* ScPd$_{5}$Te in P4/mmm, P dopant on a Te site, 1 out of 4: r²SCAN+SOC (remark: doubtful: it includes the strain energy of another functional's geometry) energy of substitution -0.51 eV
* FeRh$_{2}$Al$_{3}$ in P4/mmm, neutral Fe-on-Rh antisite defect, 24-atom simulation cell: GGA-PBEsol N(E) within ~0.4 eV of E$_{F}$ 0.591 states/eV per atom, spin polarisation near the Fermi level -29.94 %, net spin magnetic moment per cell 1.719 Bohr magnetons, maximum site-projected spin moment 0.611 Bohr magnetons
* SrN in C2/m: r²SCAN+D3(BJ) V/N 21.0 Å³/atom
* CaHfCu4Al2 in P-6m2, Ti substituting for Hf, 1 in 4: GGA-PBEsol energy of substitution 0.25 eV
* Pd$_{9}$NiSn$_{2}$ in P4/mmm, Cd dopant on a Pd site (site 2 of 4), 2.78% Cd doping: r²SCAN (remark: doubtful) net spin magnetic moment per cell 8.291 Bohr magnetons
* PdV$_{2}$Te$_{6}$, 2D sheet: HSE N(E) within ~0.4 eV of E$_{F}$ 0.256 states/eV per atom
* hexagonal ZnTiO$_{3}$, Cd dopant on a Zn site, 1 out of 8: LDA calculated largest energy gap near the Fermi level 2.994 eV, calculated HOMO-LUMO energy gap ΔE$_{HL}$ 2.994 eV; vs expt.: undoped ZnTiO3 (R-3): band gap = 3.1 eV
* Ga3Al5N7As in Cm, neutral Li interstitial, 32-atom cell: BLYP (remark: doubtful: the cell may not be fully relaxed) N(E) within ~0.4 eV of E$_{F}$ 0.099 states/eV per atom
* B20 PtAl in P2$_{1}$3, Mo dopant on an Al site, 1 out of 16: HSE (remark: doubtful) net spin magnetic moment per cell 1.997 Bohr magnetons
* Sc$_{5}$PAs$_{4}$ in Immm: GGA-PBEsol V/N 19.5 Å³/atom
* TlCuTiTe$_{3}$ in P-1, neutral Tl-on-Te antisite defect (next to 3 Ti), 36-site supercell, all Δμ = 0 relative to the elemental phases: r²SCAN E$_{form}$ 1.90 eV
* Sc$_{4}$SiTe$_{3}$ in P2/c, Se dopant on a Te site (site 1 of 3), 1 out of 12: HSE (remark: doubtful: it includes the strain energy of another functional's geometry) energy of substitution -0.89 eV
* In$_{2}$Al$_{5}$GaSb$_{2}$As$_{6}$ in Fmm2: HSE mean separation ⟨d⟩ between gallium and its 4 closest neighbors 2.563 Å
* Sr2Rh4CuSb3 in C222, Co substituting for Rh (site 1 of 3), 1 in 12: GGA-PBEsol unit-cell edge length a 6.115 Å, unit cell dimension b 6.122 Å, unit cell dimension c 10.84 Å, average of the 4 shortest interatomic distances from the doping site 2.529 Å, volume change per atom -0.526 %
* VPt$_{2}$SSe$_{5}$, 2D sheet: HSE calculated largest energy gap near the Fermi level 1.132 eV, calculated HOMO-LUMO energy gap ΔE$_{HL}$ 1.132 eV, maximum site-projected spin moment 1.226 Bohr magnetons
* SrPt$_{6}$Ga$_{4}$ in P-6m2: MS1 N(E) within ~0.4 eV of E$_{F}$ 0.358 states/eV per atom
* Hf2Zr2C3 in P-1, neutral C vacancy (next to 4 Hf and 2 Zr), 28-atom cell: r²SCAN N(E) within ~0.4 eV of E$_{F}$ 0.341 states/eV per atom
* SnSiTe3 in C2/m: GGA-PBEsol unit-cell edge length a 20.49 Å, unit cell dimension b 4.149 Å, unit cell dimension c 7.719 Å, mass density 5.396 g/cm³, ⟨d$_{NN}$⟩ 2.693 Å, β (conventional cell) 96.67 deg
* Cu$_{2}$Al$_{5}$ in I4/mmm: r²SCAN V/N 14.5 Å³/atom
* MgNi$_{2}$In in P6$_{3}$/mmc, (10-10) surface, 3.7 Å thick: LDA work function 4.47 eV
* TaAs in P6$_{3}$/mmc, (10-10) surface, 14.4 Å thick: GGA-PBEsol work function 4.48 eV
* Cd$_{3}$Zn$_{5}$S$_{5}$Se$_{3}$ in P1, neutral Se vacancy (next to 4 Zn), 32-site supercell, all Δμ = 0 relative to the elemental phases: GGA-PBEsol E$_{form}$ 3.72 eV
* HfSi$_{2}$C$_{3}$ in Imm2: HSE polycrystalline shear modulus in the Voigt-Reuss-Hill approximation 79.82 GPa, Young's modulus (Voigt–Reuss–Hill average) 211.1 GPa, VRH Poisson's ratio 0.322, v$_{L}$ (polycrystal) 6.963 km s⁻¹, transverse sound velocity v$_{t}$ of the polycrystalline aggregate 3.565 km s⁻¹, Debye temperature from elastic constants 520.4 K
* Nb$_{7}$Ru in I4/mmm, (100) surface, 9.1 Å thick: HSE12s calculated band-gap energy 0.00 eV
* La2CrAl3 in P63/mmc, (10-10) surface, 14.8 Å film: GGA-PBEsol calculated band-gap energy 0.00 eV
* Cu$_{12}$AlAg$_{3}$ in Immm: r²SCAN mass density 9.043 g/cm³, ⟨d$_{NN}$⟩ 2.581 Å, unit-cell edge length a 5.242 Å, unit cell dimension b 7.385 Å, unit cell dimension c 10.56 Å, mean separation ⟨d⟩ between aluminum and its 12 closest neighbors 2.584 Å
* LaAuS2 in Pbcm, As substituting for S (5-fold site), 1 in 16: GGA-PBEsol (remark: doubtful) energy of substitution 2.54 eV
* Na$_{2}$PdCl$_{6}$ in R-3, 2D sheet, 2 monolayers: HSE06+D3 E$_{vac}$ − E$_{CBM}$ 5.71 eV
* TiPdIn in P6$_{3}$/mmc, neutral Pd-on-Ti antisite defect, 36-atom simulation cell: GGA-PBEsol N(E) within ~0.4 eV of E$_{F}$ 0.678 states/eV per atom
* BaCuAs in I4$_{1}$md, (100) surface, 6.6 Å thick: GGA-PBEsol surface energy σ 0.94 J m⁻²
* SrHfO3 in Pnma, V substituting for Sr, 1 in 8: GGA-PBEsol net spin magnetic moment per cell 3 Bohr magnetons, maximum site-projected spin moment 2.204 Bohr magnetons
* wurtzite CdS in P63mc, Ge substituting for Cd, 1 in 18: HSE calculated largest energy gap near the Fermi level 1.423 eV, calculated HOMO-LUMO energy gap ΔE$_{HL}$ 1.423 eV; vs expt.: undoped CdS (P63mc): band gap = 2.58 eV (at 1.3 K)